Computed values

Calculations on a 2D sheet of In6TeSe2S3 in No. 8 (2 layers) with PBE+D3(BJ) yield a computed band gap Eg of 1.1 eV.

With DFT-PBEsol, we obtain for a (0001) thin film of Mg3Ag (about 12 Å thick) (remark: doubtful) a N(E) within ~0.2 eV of EF of 0.410 states/eV per atom.

With DFT-PBEsol, we obtain for V3NbO8 in No. 21 an E_f of -2.5 eV per atom.

With DFT-PBEsol, we obtain for TaWMo2Si8 in Cmm2 a bulk modulus B of 215 GPa.

Calculations on MoSSe in No. 187 with r2SCAN+rVV10 yield a computed maximum gap around the Fermi energy of 0.729 eV and a computed energy gap between occupied and unoccupied states of 0.729 eV. In the lab, MoSSe (Janus 1H monolayer, P3m1) shows an optical gap of 1.75 eV (monolayer, 77 K, photoluminescence).

Calculations on the (11-20) surface of AuAlTe2 in R3m (6.7 Å film) with revPBE+D3(BJ) (remark: doubtful: it includes the strain energy of another functional's geometry) yield a surface energy γ of 0.4 J m⁻².

Calculations on the (0001) surface of Rh3W in No. 194 (6.5 Å film) with MACE-MPA-0 (machine-learned potential) yield a surface energy γ of 2.2 J m⁻².

Calculations on the (0001) surface of hcp Al in P63/mmc (9.4 Å film) with MS2 (remark: doubtful) yield a N(E) within ~0.2 eV of EF of 0.499 states/eV per atom.

Calculations on the (100) surface of SbVTe4 in No. 31 (5.4 Å film) with DFT-PBE yield a N(E) within ~0.2 eV of EF of 0.501 states/eV per atom.

Calculations on the (110) surface of chalcopyrite GaCuSe2 in No. 122 (7.9 Å film) with DFT-PBE yield an electron affinity (EA) of 3.9 eV. In the lab, GaCuSe2 (I-42d) shows an electron affinity of 4 eV.

Calculations on the (110) surface of chalcopyrite GaAgS2 (6.0 Å film) with r2SCAN+D4 yield a computed minimum direct band gap of 2.367 eV. In experiments on bulk GaAgS2 (I-42d), the band gap is 2.73 eV (direct).

With DFT-PBE, we obtain for arsenic-site germanium in Al2PAs in No. 160 (under +1.2% of biaxial strain in the (0001) plane ({111} on the underlying cubic axes), 1 in 7) a substitutional energy of 2.0 eV.

Calculations on a (001) thin film of HfLa2BaO6 (about 9 Å thick (on the ordered crystal's own axes), with Bi for the outermost La) with HSE06@PBE yield a VBM depth below vacuum of 6.4 eV.

Calculations on rock-salt ZnO with PBEsol+D3 yield a V/N of 10 Å3/atom. As measured, ZnO (P63mc) has a volume of 11.80 Å³/atom (diffraction).

With DFT-PBE, we obtain for neutral zinc on the tin site in SnZn2GeO6 in No. 146 (40-atom cell, from the pure elements) an E_form of 3.5 eV.

With PET-MAD-S 1.6 (machine-learned potential), we obtain for the (010) surface of TiW2HfO8 in No. 65 (3.4 Å film) a surface energy γ of 1.5 J m⁻².